First-principles data

## In3Ga3Sb5As in Cm
optB88-vdW results
computed band gap: 0.00 eV

## FeSi-type BeAu(001) surface, 4.7 Å film
DFT (PBE) results
computed band gap: 0.00 eV
expt.: bulk BeAu (P213): band gap 0 eV (a metal, no gap)

## ordered Hf0.5Zr0.5O2(010) surface in Pc, no. 7, 15.1 Å film
DFT (PBEsol) results
computed band gap: 3.52 eV

## TiW3 in C2/m, (100) surface, 13.4 Å film
DFT-LDA results
computed band gap: 0.00 eV